{"compound": "tetragonal Al₇NSb₆", "space_group": "I4̄m2, No. 119", "method": "DFT-HSE06", "enthalpy of formation [eV atom⁻¹]": -0.19}
{"compound": "V3Se2Te4", "space_group": "P3m1", "system": "spins ferromagnetic", "method": "DFT-r2SCAN", "N(E) within ~0.2 eV of E_F [states/eV per atom]": 0.221, "near-E_F spin polarization [%]": 40.78, "largest atomic spin magnetic moment [μB]": 1.307}
{"compound": "rhombohedral BeMg₃S₂Se₂", "space_group": "R3m, No. 160", "system": "biaxially strained by -2.25% in the (101̄0) plane, cell otherwise fixed", "method": "M05", "calculated electronic band gap [eV]": 5.01}
{"compound": "monoclinic WCo₂", "space_group": "C2/m, No. 12", "system": "same cell size and shape as TaCo₂", "method": "DFT-PBEsol", "N(E) within ~0.2 eV of E_F [states/eV per atom]": 1.189, "near-E_F spin polarization [%]": 1.16, "isotropic shear modulus μ (Hill approximation) [GPa]": 100.7, "isotropic Young's modulus in the Voigt–Reuss–Hill (VRH) scheme [GPa]": 265.4, "largest atomic spin magnetic moment [μB]": 0.133, "ν_H": 0.317}
{"compound": "Au3BiTe4", "space_group": "C2/m", "method": "PET-OMAD-S (machine-learned potential)", "cell volume per atom [Å³ per atom]": 26.1}
{"compound": "AsSe2", "space_group": "C2/m", "method": "r²SCAN+D3(BJ)", "cell volume per atom [Å³ per atom]": 25.4}
{"compound": "orthorhombic RbTl₃I₄", "space_group": "Cmmm, No. 65", "method": "vdW-DF3-opt1", "calculated electronic band gap [eV]": 2.11}
{"compound": "γ-InSe", "space_group": "R3m, No. 160", "system": "+2.4% equibiaxial strain in (101̄0)", "method": "rev-vdW-DF2", "cell volume per atom [Å³ per atom]": 30.9}
{"compound": "Bi2O2Se", "space_group": "I4/mmm", "system": "+0.75% shear strain between [001] and [100]", "method": "vdW-DF2", "remark": "doubtful: the gap is so narrow that the bands may be inverted", "hole conductivity effective mass (directional harmonic mean) [m_0]": 0.559, "experiment": "unstrained Bi2O2Se (I4/mmm): hole mass 2.41 m_e (single crystal, longitudinal, ARPES)"}
{"compound": "LaPtSbO6", "space_group": "P312", "system": "-1.6% biaxial strain in the (10-10) plane", "method": "SevenNet-l3i5 (machine-learned potential)", "total energy per atom referenced to zero strain [meV atom⁻¹]": 3.740, "mean in-plane stress σ_∥ (positive = tensile) [GPa]": -2.601}
{"compound": "Ta2MnSe4", "space_group": "C2/m", "system": "spins parallel", "method": "DFT-r2SCAN", "cell volume per atom [Å³ per atom]": 20.4}
{"compound": "trigonal K₂TiN₂", "space_group": "P3̄m1, No. 164", "method": "DFT-r2SCAN", "N(E) within ~0.2 eV of E_F [states/eV per atom]": 0.456, "C11 [GPa]": 145.1, "C12 [GPa]": 43.99, "C13 [GPa]": 2.83, "C33 [GPa]": 36.87, "C44 [GPa]": -0.11}
{"compound": "tetragonal Cu₄Ga₂N", "space_group": "I4₁/amd, No. 141", "method": "PET-MAD-S 1.6 (machine-learned potential)", "remark": "doubtful: it relaxed to a cell whose proportions differ from the given one's by over 8%", "lowest zone-centre optic mode frequency (negative when imaginary) [1/cm]": 42.96}
{"compound": "Cr8Al", "space_group": "I4/mmm", "method": "PET-OMat-S (machine-learned potential)", "enthalpy of formation [eV atom⁻¹]": -0.02}
{"compound": "trigonal CsRbZn₂SbP", "space_group": "P3̄m1, No. 164", "method": "SOGGA", "cell volume per atom [Å³ per atom]": 30.1}
{"compound": "tetragonal GaBSi₄P₂", "space_group": "I4̄, No. 82", "method": "DFT-r2SCAN", "a [angstrom]": 5.186, "lattice parameter c [angstrom]": 10.38, "ρ [g cm⁻³]": 3.030, "mean nearest-neighbour (NN) spacing [angstrom]": 2.149}
{"compound": "orthorhombic Nb₃VCr₂Co₂", "space_group": "Fmm2, No. 42", "method": "DFT-HSE06", "N(E) within ~0.4 eV of E_F [states/eV per atom]": 0.693}
{"compound": "cubic BaSr₃O₄", "space_group": "Pm3̄m, No. 221", "method": "DFT-HSE06", "calculated electronic band gap [eV]": 3.92}
{"compound": "ZrMo3S6Te2", "space_group": "P3m1", "method": "r²SCAN+D3(BJ)", "a [angstrom]": 3.356, "lattice parameter c [angstrom]": 25.32, "ρ [g cm⁻³]": 5.557, "mean nearest-neighbour (NN) spacing [angstrom]": 2.502}
{"compound": "orthorhombic Co₆PdNi₅", "space_group": "Immm, No. 71", "method": "EAM (force field)", "remark": "without LO-TO splitting", "highest-frequency Γ mode without LO–TO splitting [1/cm]": 305}
{"compound": "LaZnGa2Al4", "space_group": "P4/mmm", "method": "MACE-MPA-0 (machine-learned potential)", "cell volume per atom [Å³ per atom]": 19.2}
{"compound": "tetragonal Rb₂TeCl₄Br₂", "space_group": "I4/mmm, No. 139", "method": "PET-OMAD-S (machine-learned potential)", "remark": "without LO-TO splitting", "highest-frequency Γ mode without LO–TO splitting [1/cm]": 270}
{"compound": "orthorhombic Cd₃SeTe₂", "space_group": "Immm, No. 71", "method": "DFT-r2SCAN", "enthalpy of formation [eV atom⁻¹]": -0.46}
{"compound": "rhombohedral Pb₃CdSe₂Te₂", "space_group": "R3̄m, No. 166", "method": "DFT-HSE06", "calculated electronic band gap [eV]": 1.05}